{"formula": "Cs2SeI4", "sg": "I4/mmm, No. 139", "case": "-1.2% biaxial strain parallel to (001)", "xc": "r²SCAN+D3(BJ)", "remark": "without LO-TO splitting", "highest-frequency Γ mode without LO–TO splitting [cm-1]": 140}
{"formula": "C6H4ClNO2", "sg": "P1, No. 1", "case": "pressurized to 4 GPa", "xc": "HSE06+D3(BJ)", "remark": "without LO-TO splitting", "highest-frequency Γ mode without LO–TO splitting [cm-1]": 3276}
{"formula": "SnHg2TeSSe", "sg": "P21, No. 4", "xc": "DFT (r2SCAN)", "remark": "without LO-TO splitting", "highest-frequency Γ mode without LO–TO splitting [cm-1]": 286}
{"formula": "Ti4Ga2CN", "sg": "P-3m1, No. 164", "xc": "PET-MAD-S 1.6 (machine-learned potential)", "remark": "without LO-TO splitting", "highest-frequency Γ mode without LO–TO splitting [cm-1]": 631}
{"formula": "In3GaAl2N6", "sg": "P3m1, No. 156", "case": "+1.2% biaxial strain parallel to (0001)", "xc": "DFT (PBEsol)", "remark": "without LO-TO splitting", "highest-frequency Γ mode without LO–TO splitting [cm-1]": 769}
{"formula": "Sc3GaO", "sg": "Pm-3m, No. 221", "xc": "DFT (PBEsol)", "remark": "without LO-TO splitting", "highest-frequency Γ mode without LO–TO splitting [cm-1]": 532}
{"formula": "Zr2Ir2BiSb", "sg": "P-4m2, No. 115", "xc": "hybrid DFT (HSE06)", "remark": "without LO-TO splitting", "highest-frequency Γ mode without LO–TO splitting [cm-1]": 232}
{"formula": "CaGaAlTe4", "sg": "P4/nbm, No. 125", "xc": "DFT (PBEsol)", "remark": "without LO-TO splitting", "highest-frequency Γ mode without LO–TO splitting [cm-1]": 321}
{"formula": "Ga2AlBP4", "sg": "R3m", "xc": "PET-OMAD-S (machine-learned potential)", "remark": "without LO-TO splitting", "highest-frequency Γ mode without LO–TO splitting [cm-1]": 711}
{"formula": "GeSn6C", "sg": "P3m1, No. 156", "case": "-1.2% biaxial strain parallel to (0001)", "xc": "DFT (PBEsol)", "remark": "without LO-TO splitting", "highest-frequency Γ mode without LO–TO splitting [cm-1]": 508}
{"formula": "ZrPt2", "sg": "I4/mmm", "xc": "DFT (PBEsol)", "remark": "without LO-TO splitting", "highest-frequency Γ mode without LO–TO splitting [cm-1]": 168}
{"formula": "NaTlS", "sg": "P3m1, No. 156", "xc": "DFT (PBEsol)", "remark": "without LO-TO splitting", "highest-frequency Γ mode without LO–TO splitting [cm-1]": 213}
{"formula": "NiIn2", "sg": "Fm-3m, No. 225", "case": "+1% biaxial strain parallel to (001)", "xc": "DFT (r2SCAN)", "remark": "without LO-TO splitting", "highest-frequency Γ mode without LO–TO splitting [cm-1]": 173}
{"formula": "Au2AgZn", "sg": "Pm, No. 6", "xc": "PET-OMAD-S (machine-learned potential)", "remark": "without LO-TO splitting", "highest-frequency Γ mode without LO–TO splitting [cm-1]": 195}
{"formula": "TiFeO3", "sg": "Amm2, No. 38", "experimental value": "TiFeO3 (ilmenite, R-3): highest zone-centre phonon = 681.7 cm⁻¹ (300 K, Raman spectroscopy)", "xc": "DFT (PBEsol)", "remark": "without LO-TO splitting", "highest-frequency Γ mode without LO–TO splitting [cm-1]": 643}
{"formula": "WPdPt", "sg": "Cmcm, No. 63", "xc": "hybrid DFT (HSE06)", "remark": "without LO-TO splitting", "highest-frequency Γ mode without LO–TO splitting [cm-1]": 237}
{"formula": "VO", "sg": "P4/nmm, No. 129", "case": "sheared by +0.75% between the [100] and [001] axes", "xc": "hybrid DFT (HSE06)", "remark": "doubtful: the cell may not be fully relaxed; without LO-TO splitting", "highest-frequency Γ mode without LO–TO splitting [cm-1]": 521}
{"formula": "B2 RhIn", "xc": "DFT (PBEsol)", "remark": "without LO-TO splitting", "highest-frequency Γ mode without LO–TO splitting [cm-1]": 179}
{"formula": "BaAuSn", "sg": "Imm2, No. 44", "xc": "PET-OMat-S (machine-learned potential)", "remark": "without LO-TO splitting", "highest-frequency Γ mode without LO–TO splitting [cm-1]": 128}
{"formula": "InGaAsBi", "sg": "P3m1, No. 156", "case": "cell parameters taken from InGaPBi", "xc": "DFT (PBEsol)", "remark": "without LO-TO splitting", "highest-frequency Γ mode without LO–TO splitting [cm-1]": 249}
{"formula": "Cu2ZnSiS2Se2", "sg": "Fmm2, No. 42", "case": "-3% biaxial strain parallel to (001)", "xc": "hybrid DFT (HSE06)", "remark": "without LO-TO splitting", "highest-frequency Γ mode without LO–TO splitting [cm-1]": 497}
{"formula": "fluorite-type PtAl2", "sg": "Fm-3m", "case": "+3.38% shear strain between [001] and [110]", "xc": "vdW-DF-cx", "remark": "without LO-TO splitting", "highest-frequency Γ mode without LO–TO splitting [cm-1]": 300}
{"formula": "Mn5Al2", "sg": "R-3m", "xc": "SevenNet-0 (machine-learned potential)", "remark": "without LO-TO splitting", "highest-frequency Γ mode without LO–TO splitting [cm-1]": 341}
{"formula": "Mn2GaBi3", "sg": "P-4m2, No. 115", "xc": "DFT (PBEsol)", "remark": "without LO-TO splitting", "highest-frequency Γ mode without LO–TO splitting [cm-1]": 168}